face-centered cubic Ni by GGA-PBEsol => elastic tensor component C12 186.3 GPa, elastic tensor component C44 148.9 GPa, maximum local spin moment 0.637 μB, Poisson's ratio from the Hill-averaged bulk and shear moduli 0.297, polycrystalline longitudinal sound velocity 6.329 km s⁻¹, transverse elastic wave velocity in the polycrystal 3.398 km s⁻¹ [experiment: C12 151 GPa, C44 124 GPa (298 K), ordered moment 0.62 μB (for Ni, neutron scattering), Poisson's ratio 0.31 (polycrystal, 295 K), longitudinal speed of sound 5814 m/s (polycrystal, hard), transverse speed of sound 3 km/s (approximate)]